Calculated properties

When Sc2BiAlO6 (space group R3) is calculated with PBE0, the calculated smallest direct gap is 4.434 eV.
When Cd5Se2Te3 (space group Cm) is calculated with HSE06@PBE, the calculated smallest direct gap is 1.184 eV.
We ran r²SCAN+rVV10 on Sn2HfSiO8 (space group P2) and found that its calculated smallest direct gap is 3.310 eV.
We ran PBE0@PBE on LiAg7O4 (space group C2/m) ((100)-plane biaxial strain: +1.5%) and found that its calculated smallest direct gap is 2.017 eV.
When Tl2As2SnS6 (space group P-3) is calculated with GW (G0W0 from PBE), the calculated smallest direct gap is 1.759 eV. In experiments on Tl2As2SnS6 (P-3), the band gap is 1.68 eV (powder, diffuse reflectance).
We ran HSE06@PBE on Sr2SnS4 (space group Ama2) ((010)-plane biaxial strain: -2.4%) and found that its calculated smallest direct gap is 3.594 eV.
When LiOH (space group P4/nmm) is calculated with PBE0, the calculated smallest direct gap is 6.890 eV.
We ran HSE on Sc2Si2O7 (space group P21/m) and found that its calculated smallest direct gap is 6.596 eV.
We ran HSE06@PBE on AgLiSb2F12 (space group R-3m) (under 2.5 GPa pressure) and found that its calculated smallest direct gap is 3.719 eV.
When PtTe2 (space group Fd-3m) (in the unit cell of SnTe2) is calculated with GGA-PBE (remark: doubtful: the gap is so narrow that the bands may be crossed or inverted), the calculated smallest direct gap is 0.579 eV. In the lab, PtTe2 (1T monolayer, P-3m1) shows a band gap of 0.51 eV (monolayer, film, scanning tunneling spectroscopy).
When rocksalt KF is calculated with GGA-PBE, the calculated smallest direct gap is 5.955 eV. In the lab, it shows a band gap of 11.0 eV (NaCl structure, approximate value).
When Ga2TeSe (space group P-6m2) (-3% biaxial strain in the (0001) plane) is calculated with HSE06@PBE, the calculated smallest direct gap is 1.278 eV. In experiments on GaTe0.5Se0.5 (alloy, monoclinic, C2/m), the band gap is 1.8 eV (nanostructure, photoluminescence).
When TaNbO5 (space group P2_1/m) (uniaxial strain ε = -1.2% along [010]) is calculated with PBE0@PBE, the calculated smallest direct gap is 4.719 eV.
We ran HSE06@PBE on NaAgClBr (space group R3m) and found that its calculated smallest direct gap is 3.717 eV.
When rocksalt CdS is calculated with PBE+D3, the calculated smallest direct gap is 1.760 eV. As measured, CdS (wurtzite, P63mc) has a band gap of 2.5 eV (bulk).
When Li2PbSrH6 (space group P4/mmm) (on the lattice of Li2BaSrH6) is calculated with rSCAN, the calculated smallest direct gap is 2.675 eV.